[HSE03] HfNiGe in F-43m, cubic, under biaxial strain of -3.6% in the (001) plane, other dimensions fixed: calculated minimum direct band gap = 1.334 eV
[DFT-PBE] gamma-MoC in P-6m2: electronic density of states near the Fermi level (within about 0.2 eV) = 0.219 states/eV per atom, mean magnitude of the group velocity on the Fermi surface = 5.513 10⁵ m/s
[DFT-PBEsol] cubic AlP, uniaxially strained by -1% along [111]: G_VRH = 46.03 GPa, isotropic Young's modulus in the Voigt–Reuss–Hill (VRH) scheme = 117.7 GPa, E(ε) − E(0) = 0.943 meV per atom, uniaxial stress (tension positive) = -1.463 GPa, ν_VRH = 0.278
[PET-OMat-S (machine-learned potential)] TiMoC in P3m1, trigonal (remark: without LO-TO splitting): highest phonon wavenumber at q = 0 (without LO–TO splitting) = 683 cm⁻¹
[DFT-HSE06] NaYS2 in R-3m, rhombohedral, external pressure of 0.5 GPa: calculated bandgap energy = 3.21 eV [measured: NaYS2 (R-3m): band gap 4.01 eV (doped, band edge in photoluminescence excitation)]
[DFT-PBEsol] AlAs, uniaxially strained by -0.5% along [001] (remark: doubtful: the result may have an error that comes from the set-up or the analysis): CBM effective mass = 0.32 mₑ [measured: unstrained AlAs (zincblende, F-43m): electron mass 0.35 m_e (300 K)]
[DFT-PBEsol] cubic Laves phase LaIr2: mean free path of electrons at room temperature = 6.693 nm
[optB88-vdW] C in R-3m, at 4 GPa (remark: doubtful: so small a gap may close between the k-points): calculated bandgap energy = 0.02 eV [measured: C (diamond, Fd-3m) at ambient pressure: band gap 5.47 eV]
[DFT-PBEsol] alpha-quartz SiO2 in P3121 (remark: without LO-TO splitting): highest phonon wavenumber at q = 0 (without LO–TO splitting) = 1132 cm⁻¹ [measured: highest zone-centre phonon 1157 cm⁻¹ (1.5 K, infrared reflectivity fit)]
[PET-MAD-S 1.6 (machine-learned potential)] WV2 in Fd-3m, cubic: atomic volume = 14.0 Å^3/atom
[r2SCAN+D3(BJ)-ATM] Hf2Ge in I4/mcm, tetragonal, external pressure of 9 GPa: electronic density of states near the Fermi level (within about 0.2 eV) = 0.338 states/eV per atom, isotropically averaged Drude plasma energy = 3.948 eV, free-carrier plasma energy in the ab plane = 3.124 eV, bare c-axis plasma frequency ωp,c = 5.220 eV, orientation-averaged ρλ product = 18.14 10⁻¹⁶ Ω m², in-plane ρ0 × λ (⊥ c) = 26.58 10⁻¹⁶ Ω m²
[PET-OMAD-S (machine-learned potential)] CdS in P63/mmc, hexagonal: B0 = 78 GPa [measured: CdS (wurtzite, P63mc): bulk modulus 62.7 GPa]
[DFT-HSE06] Ta2NbN3 in R32, rhombohedral, under biaxial strain of +3.6% in the (0001) plane, other dimensions fixed: calculated bandgap energy = 0.00 eV
[EAM (force field)] Ta3W3Al2 in R32, rhombohedral: atomic volume = 17.6 Å^3/atom
[mBJ] BeZnSeTe in R3m, rhombohedral, under biaxial strain of -3% in the (0001) plane: calculated minimum direct band gap = 2.703 eV
[revTPSS] B2NAs in P-4m2, tetragonal, under biaxial strain of +1% in the (100) plane: calculated bandgap energy = 0.00 eV
[PET-MAD-S 1.6 (machine-learned potential)] NbMo2 in P-3m1: lowest Γ-point phonon frequency excluding acoustic modes (imaginary reported as negative) = 166.3 cm⁻¹
[mBJ] ZnSiN2 in R-3m, rhombohedral, under biaxial strain of -1.6% in the (0001) plane: CBM effective mass = 0.48 mₑ
[DFT-PBEsol] marcasite-type OsP2 in Pnnm: B0 = 230 GPa
[PET-OMat-S+D3(BJ) (machine-learned potential)] GaAl2NP2 in P3m1, trigonal: C44 = 42.46 GPa, ν_VRH = 0.283, estimated Vickers hardness (empirical correlation) = 7.727 GPa, longitudinal acoustic velocity (polycrystalline average) = 7.165 km/s, polycrystalline transverse sound velocity = 3.942 km/s, θD from the mean sound velocity = 511.0 K
[DFT-PBEsol] tetragonal ZrH2, external pressure of 4 GPa: lattice parameter a = 3.495 Å, c-axis lattice parameter = 4.266 Å, volumetric mass density = 5.942 g/cm3, average nearest-neighbor distance = 2.047 Å, min. H–1NN distance = 2.047 Å, maximum first-shell bond length around hydrogen = 2.133 Å [measured: ZrH2 (fct, I4/mmm) at ambient pressure: density 5.61 g/cm³; ZrH2 (tetragonal, I4/mmm) at ambient pressure: a = 3.519 Å (298 K, body-centred tetragonal cell)]
[DFT-PBEsol] Au2SnIn in P3m1, trigonal: out-of-plane (c-axis) ρλ product = 9.009 10⁻¹⁶ Ω m²
[DFT-r2SCAN] LaB6 in Pm-3m, cubic, external pressure of 2.5 GPa: atomic volume = 10.1 Å^3/atom [measured: LaB6 (Pm-3m) at ambient pressure: volume 10.26 Å³/atom (diffraction)]
[DFT-PBE] cubic Mg2Si: calculated minimum direct band gap = 1.707 eV [measured: smallest direct gap 2.17 eV]
[DFT-PBEsol] GaSb, external pressure of 2 GPa (remark: doubtful: the gap is so narrow that the bands may be inverted): CBM effective mass = 0.02 mₑ [measured: GaSb (F-43m) at ambient pressure: electron mass 0.042 m_e (averaged)]
[DFT (LDA)] MgO in Fm-3m: birefringence (ne − no) = 0.000
[PET-OMAD-S (machine-learned potential)] MgAgSb in F-43m, cubic: atomic volume = 22.6 Å^3/atom [measured: MgAgSb (I-4c2): volume 22.27 Å³/atom (diffraction)]
[optB88-vdW] YPd2Sn in Fm-3m, cubic: enthalpy of formation = -0.81 eV/atom
[DFT-r2SCAN] WTa3 in P4/mmm: calculated bandgap energy = 0.00 eV
[DFT-PBE] Be in P63/mmc, hexagonal: electronic density of states near the Fermi level (within about 0.2 eV) = 0.058 states/eV per atom
[GW (G₀W₀@PBEsol)] K2S in Fm-3m: calculated bandgap energy = 4.05 eV
[PBEsol+D3(BJ)] 3C-SiC in F-43m, cubic: calculated minimum direct band gap = 4.516 eV [measured: smallest direct gap 6.0 eV (cubic, 300 K)]